Ni12Si5 (I4/m) by r²SCAN → calculated band gap 0.00 eV
UPSe (P4/nmm) by PBE → magnetic moment 0.75 μB per atom; vs observed: UPSe (I4/mmm): saturation moment per atom 0.3433 μB (5 K, spontaneous moment from easy-axis magnetisation)